Computed values

Within r2SCAN meta-GGA, Ti3CO2 (Fddd) is found to have a bulk modulus K of 230 GPa.
Within r2SCAN meta-GGA, monoclinic Zn3(BO3)2 is found to have an atomic volume of 11.1 Å3/atom. Experiment gives it a volume of 11.16 Å³/atom (diffraction).
Within r2SCAN+rVV10, monoclinic NaAsTe2 (C2) is found to have a total magnetic moment per atom of 0.00 Bohr magnetons per atom.
cubic Rb2Se was studied in r2SCAN meta-GGA, where its shear modulus G equals 7 GPa and its Young's modulus E equals 17 GPa.
Within r2SCAN meta-GGA, hexagonal CaPt6Ga4 (P-6m2) is found to have an E_form of -0.81 eV per atom.
Within r2SCAN+rVV10, orthorhombic RbLiPbO3 (Cmcm) is found to have a ρ_calc of 6.24 g cm⁻³, an energy relative to the most stable decomposition products of 45 meV atom⁻¹ and an atomisation energy per atom of 3.80 eV per atom.
Within r2SCAN meta-GGA, orthorhombic Au4Sb2O5 (Pnna) is found to have an E_form of -0.56 eV per atom.
Within r2SCAN meta-GGA, the (310) surface of tetragonal Fe4Pt (I4/m) is found to have a work function φ of 4.80 eV.
cubic SrF2 (Fm-3m) was studied in AFQMC on cohesion (with the RPA's size correction), where its E_coh (AFQMC) equals 5.368 eV per atom and its relative correlation contribution to the cohesive energy equals 24 %. Measurements on it find a cohesive energy of 368.3 kcal/mol.
hexagonal Hf3Te4 (P63/m) was studied in r2SCAN meta-GGA, where its total magnetic moment per atom equals 0.00 Bohr magnetons per atom.
tetragonal Be2SnGeAs4 (I-4) was studied in a photovoltaic cell's simulation (drift-diffusion, with HSE06's gap and AMSET on r2SCAN's bands), where its solar cell efficiency equals 7.17 %, its FF (solar illumination) equals 69 %, its short-circuit photocurrent normalised to incident solar power equals 221 mA/W and its open-circuit voltage under solar illumination equals 0.47 V.
orthorhombic LiSCN (Pnma) was studied in diffusion Monte Carlo on cohesion (with LDA's fixed nodes, against r2SCAN+rVV10), where its DMC correction to the cohesive energy equals -0.07 eV per atom.
Within DFT (PBEsol), Sr2Co4GaSi3 (P4mm) is found to have an E_form of -0.50 eV per atom.
Within r2SCAN meta-GGA, CeFe4Sb12 skutterudite is found to have a total magnetic moment per atom of 0.00 Bohr magnetons per atom.
Within r2SCAN+rVV10, the (33-1) surface of CdZn2Te3 (Cc) is found to have a surface formation energy of 0.41 J/m^2.
Within diffusion Monte Carlo on cohesion (with LDA's fixed nodes), monoclinic InAlTe3 (Cm) is found to have a DMC cohesive energy of 3.20 eV per atom.
orthorhombic Rb2Mn3S4 (Ibam) was studied in r2SCAN+DMFT at 600 K, paramagnetic, where its largest instantaneous local magnetic moment along one axis from DMFT equals 4.72 Bohr magnetons, its largest long-time local moment (z component, paramagnetic DMFT) equals 4.69 Bohr magnetons and its E_g (DMFT, paramagnetic) equals 2.72 eV.
Sc2Se3 (Fddd) was studied in r2SCAN meta-GGA, where its bulk modulus K equals 52 GPa.
Ba3Sc2O5Cl2 (I4/mmm) was studied in HSE06 hybrid DFT, where its computed electronic band gap equals 5.21 eV.
Within r2SCAN meta-GGA, CaZnSi (P63/mmc) is found to have a bulk modulus K of 60 GPa.
triclinic Ca3V10O25 (P1) was studied in r2SCAN+U, where its ρ_calc equals 3.56 g cm⁻³ and its energy relative to the most stable decomposition products equals 56 meV atom⁻¹.
The (210) surface of orthorhombic HfMnGe (Pnma) was studied in r2SCAN meta-GGA, where its work function φ equals 4.38 eV.
rhombohedral CoNi (R-3m) was studied in r2SCAN meta-GGA, where its total magnetic moment per atom equals 1.27 Bohr magnetons per atom. Experiment gives Co0.5Ni0.5 (alloy, fcc, Fm-3m) a saturation moment per atom of 1.173 μB (298 K).
rhombohedral BaSrAuN (R3m) was studied in r2SCAN meta-GGA, where its total magnetic moment per atom equals 0.00 Bohr magnetons per atom.